First-principles data

| formula | space group | functional | average volume per atom [Å³ per atom] | observed |
|---|---|---|---|---|
| ZrTe3O8 | #206 | HSEsol | 14.8 | volume = 15.06 Å³/atom (293 K, diffraction) |